First-principles data

Ca3PBrCl2 in No. 123 / HSE / computed Eg^dir: 2.664 eV / G_VRH: 27.54 GPa / polycrystalline Young's modulus (Hill): 67.45 GPa / elastic modulus C11: 91.96 GPa / elastic modulus C12: 13.12 GPa / elastic modulus C13: 14.75 GPa
CsCuF6 in R-3 / HSE / D_calc: 3.586 g/cm^3 / mean nearest-neighbor separation: 1.932 Å / lattice constant a: 7.904 Å / cell length c: 7.970 Å / mean distance d_avg of the 6 nearest atoms from the Cu site: 1.752 Å
ordered AlAs0.25Sb0.75 in No. 160 / r²SCAN / average volume per atom: 28 Å^3/atom
VIr3Ga2 in No. 123, under 5 GPa / HSE / elastic modulus C44: 137.0 GPa / isotropic Poisson ratio (VRH): 0.325 / longitudinal wave speed cL in a polycrystal: 5.341 km/s / polycrystalline transverse sound velocity: 2.722 km/s / Debye temperature derived from elastic moduli: 382.0 K
A15 V3Pt in Pm-3n, -2% biaxial strain in the (001) plane / r²SCAN / electronic DOS in a window of about ±0.2 eV centered on the Fermi energy: 1.310 states/eV per atom / strain-induced change in total energy: 17.18 meV atom⁻¹ / mean biaxial stress (tension positive): -10.52 GPa
LiBGeS4 in No. 5 / PET-OMat-S+D3(BJ) (machine-learned potential) / maximum phonon frequency at Γ (simulation cell): 752.8 cm-1 / E − E(I-4 order, 100% unlike pairs): 143.4 meV atom⁻¹
BaCuSO in Pmmm / r²SCAN / heat of formation: -1.3 eV atom⁻¹
CaCuOSe in No. 129 / r²SCAN+D3(BJ) / electronic DOS in a window of about ±0.2 eV centered on the Fermi energy: 0.870 states/eV per atom
Ge6SnSSe6 in No. 160 / GGA-PBEsol (remark: without LO-TO splitting) / ω_max(Γ): 236 cm-1
Mo3Ru4Ti in No. 139 / PET-OMat-S (machine-learned potential) / average volume per atom: 15 Å^3/atom
AgTlSiSe4 in I-4 / GGA-PBEsol / average volume per atom: 25 Å^3/atom
BaLaNO in No. 29 / HSE / heat of formation: -2.0 eV atom⁻¹
CuSnGeO5 in No. 15 / PBEsol+SOC / maximum site-projected spin moment: 0.585 Bohr magnetons / maximum on-site orbital magnetic moment (absolute value): 0.048 Bohr magnetons
AuZn5 in No. 189 / PET-OMat-S (machine-learned potential) / B0: 76 GPa
Rb4ZrTiAs4 in No. 23, at the lattice parameters of Rb4ZrTiSb4 / HSE / mean nearest-neighbor separation: 3.039 Å / mean distance d_avg of the 2 nearest atoms from the As site: 2.583 Å
Co2Pd6Ni in No. 69, +0.75% isotropic strain within the (001) plane / PBEsol+DMFT / maximum dynamically screened moment of a d shell in the paramagnetic state: 1.900 Bohr magnetons / largest instantaneous d-shell moment m_inst: 2.008 Bohr magnetons
Ta2Zn2C in No. 166, at the lattice parameters of Ta2Au2C / SevenNet-l3i5 (machine-learned potential) / B0: 85 GPa
NbNi8 in No. 139 / SevenNet-l3i5 (machine-learned potential) / average volume per atom: 11 Å^3/atom
A15 Nb3Au, -3.6% biaxial (001) strain at constant perpendicular cell length / AM05 / electronic DOS in a window of about ±0.2 eV centered on the Fermi energy: 1.331 states/eV per atom
Ba2ScBiO6 in No. 123, P4/mmm atomic arrangement with 33% mixed pairs / TASK / computed band gap Eg: 0.0 eV
Sn4TeS7 in P3m1, -1.5% biaxial strain in the (0001) plane / r²SCAN+D3(BJ) (remark: without LO-TO splitting) / ω_max(Γ): 340 cm-1
TlNbF8 in No. 38 / SCAN+rVV10 / median optical transition energy E_med: 9.036 eV
C34H20F4O2 in No. 2, under 6 GPa / PET-MAD-S 1.6+D3(BJ) (machine-learned potential) (remark: without LO-TO splitting) / ω_max(Γ): 3269 cm-1
Ba2SrCaTe4 in No. 10 / LDA / average volume per atom: 37 Å^3/atom
ordered CdS0.8Se0.2 in No. 87 / mBJ / median optical transition energy E_med: 5.539 eV
C10H12N2Te4 in No. 2 / DD-r²SCANH / computed Eg^dir: 3.257 eV
Rh6PdCu in No. 12 / r²SCAN+SOC / computed band gap Eg: 0.0 eV
beta-acetonitrile (methyl cyanide), under 2 GPa / rVV10 / average volume per atom: 8 Å^3/atom [measured: C2H3N (Cmc21) at ambient pressure: volume = 10.74 Å³/atom (206 K, diffraction)]
WMn2Ge in No. 123 / LDA / electronic DOS in a window of about ±0.2 eV centered on the Fermi energy: 0.453 states/eV per atom / average vF: 3.509 10⁵ m/s / G_VRH: 108.0 GPa / polycrystalline Young's modulus (Hill): 287.7 GPa / elastic modulus C11: 436.0 GPa / elastic modulus C12: 214.1 GPa
CdAl4SbAs3Se in Pm, +1.5% biaxial strain in the (100) plane / GGA-PBEsol / direction-averaged hole mass mh (harmonic mean): 0.242 m₀ / strain-induced change in total energy: 4.354 meV atom⁻¹ / mean biaxial stress (tension positive): 1.877 GPa
MgHg2ZnTe4 in Pmm2 / GGA-PBEsol / direction-averaged hole mass mh (harmonic mean): 0.083 m₀
TiTa3Si2C6 in P3m1 / BEEF-vdW / average volume per atom: 13 Å^3/atom